Calculated properties

Q: What does PET-MAD-S 1.6 (machine-learned potential) give for trigonal Ti2ZrC3 [P-3m1]?
A: The atomic volume is 11 A^3/atom.

Q: What does PBEsol give for stishovite (silicon(IV) oxide)?
A: The atomic volume is 8 A^3/atom.
Measurements on it find a volume of 7.79 Å³/atom (diffraction).

Q: What does PBEsol give for B11 TiAg [P4/nmm] (biaxially strained by +3% in the (001) plane)?
A: The atomic volume is 17 A^3/atom.
Experimentally, unstrained TiAg (P4/mmm) has a volume of 17.17 Å³/atom (diffraction).

Q: What does PET-OMAD-S (machine-learned potential) give for hcp elemental magnesium?
A: The atomic volume is 22 A^3/atom.
In the lab, it shows a volume of 23.24 Å³/atom (diffraction).

Task: estimate the PET-OMat-S (machine-learned potential) result for zinc monoselenide ([001] axis strained uniaxially by +2%).
Answer: atomic volume 24 A^3/atom
In the lab, unstrained ZnSe (F-43m) shows a volume of 22.55 Å³/atom (diffraction).

Task: estimate the Stillinger-Weber (force field) result for gallium mononitride (biaxially strained by -0.75% in the (0001) plane).
Answer: atomic volume 11 A^3/atom
In experiments on unstrained GaN (P63mc), the volume is 11.52 Å³/atom (diffraction).

Q: What does PET-MAD-S 1.6 (machine-learned potential) give for Ca2SO [P4/mmm]?
A: The atomic volume is 19 A^3/atom.

Task: estimate the CHGNet 0.3.0 (machine-learned potential) result for metallic silver (biaxially strained by -0.75% in the (001) plane).
Answer: atomic volume 18 A^3/atom
In the lab, unstrained Ag (Fm-3m) shows a volume of 17.05 Å³/atom (293 K, diffraction).

Task: estimate the PBEsol result for wurtzite zinc monosulfide [P63mc] ([0001] axis strained uniaxially by +1%).
Answer: atomic volume 19 A^3/atom
As measured, unstrained ZnS (P63mc) has a volume of 19.81 Å³/atom (diffraction).

Q: What does r²SCAN give for TaSiC2 [P-4m2]?
A: The atomic volume is 12 A^3/atom.

Task: estimate the PBE result for tetragonal WSiAs [P4/nmm].
Answer: atomic volume 16 A^3/atom

Q: What does PBEsol give for tetragonal B3N2As [I-4m2] ([100] axis strained uniaxially by -1%)?
A: The atomic volume is 8 A^3/atom.

Q: What does r²SCAN give for K2Te [Fm-3m] (+1% uniaxial strain along [001])?
A: The atomic volume is 46 A^3/atom.
Experiment gives unstrained K2Te (Fm-3m) a volume of 45.15 Å³/atom (diffraction).

Task: estimate the PET-OMAD-S (machine-learned potential) result for SbBN2 [P-4m2].
Answer: atomic volume 10 A^3/atom

Task: estimate the PBE result for trigonal ZrWN [P3m1].
Answer: atomic volume 14 A^3/atom

Task: estimate the PET-OMAD-S (machine-learned potential) result for tetragonal InGaAsSb [P4mm].
Answer: atomic volume 25 A^3/atom

Q: What does PBE+D3 give for rocksalt strontium monoselenide [Fm-3m]?
A: The atomic volume is 31 A^3/atom.
Experiment gives it a volume of 30.23 Å³/atom (diffraction).

Task: estimate the r²SCAN result for 2H-carborundum.
Answer: atomic volume 10 A^3/atom
When it is measured, the volume is 10.34 Å³/atom (diffraction).

Q: What does PBE+rVV10L give for tetragonal Hf2Au [I4/mmm] (biaxially strained by +2.4% in the (001) plane)?
A: The atomic volume is 21 A^3/atom.
Experiment gives unstrained Hf2Au (I4/mmm) a volume of 20.19 Å³/atom (diffraction).

Q: What does GFN1-xTB (tight binding) give for tetragonal W7Mo [P-4m2]?
A: The atomic volume is 18 A^3/atom.

Q: What does PBEsol give for zinc-blende AlAs [F-43m] (+1% uniaxial strain along [111])?
A: The atomic volume is 23 A^3/atom.
As measured, unstrained AlAs (F-43m) has a volume of 22.67 Å³/atom (diffraction).

Q: What does PBEsol give for zincblende boron monophosphide [F-43m] (biaxially strained by -4.5% in the (111) plane)?
A: The atomic volume is 11 A^3/atom.
In the lab, unstrained BP (F-43m) shows a volume of 11.77 Å³/atom (diffraction).

Q: What does r2SCAN+D4 give for TeO3 [R-3c]?
A: The atomic volume is 11 A^3/atom.
When it is measured, the volume is 11.27 Å³/atom (diffraction).

Task: estimate the PET-OMAD-S (machine-learned potential) result for cubic Na3LiI4 [Pm-3m].
Answer: atomic volume 31 A^3/atom

Q: What does optB88-vdW give for rutile-type osmium(IV) oxide?
A: The atomic volume is 11 A^3/atom.
In the lab, it shows a volume of 10.75 Å³/atom (diffraction).

Task: estimate the MACE-MPA-0 (machine-learned potential) result for hexagonal AlTi [P63/mmc].
Answer: atomic volume 16 A^3/atom

Task: estimate the SCAN result for tetragonal BeZnS2 [P-4m2].
Answer: atomic volume 17 A^3/atom

Q: What does PBE give for B2 YZn [Pm-3m] (+1% biaxial strain in the (001) plane)?
A: The atomic volume is 23 A^3/atom.
As measured, unstrained YZn (Pm-3m) has a volume of 22.90 Å³/atom (diffraction).

Q: What does PW91 give for cubic antiperovskite MgCNi3?
A: The atomic volume is 11 A^3/atom.

Task: estimate the LDA result for cubic TiAu2Al [Fm-3m].
Answer: atomic volume 16 A^3/atom

Q: What does LDA give for PdCdF6 [R-3]?
A: The atomic volume is 13 A^3/atom.
Measurements on it find a volume of 13.40 Å³/atom (diffraction).

Task: estimate the r²SCAN result for β-trisilicon tetranitride (P63 starting geometry).
Answer: atomic volume 10 A^3/atom
As measured, Si3N4 (P63/m) has a volume of 10.42 Å³/atom (diffraction).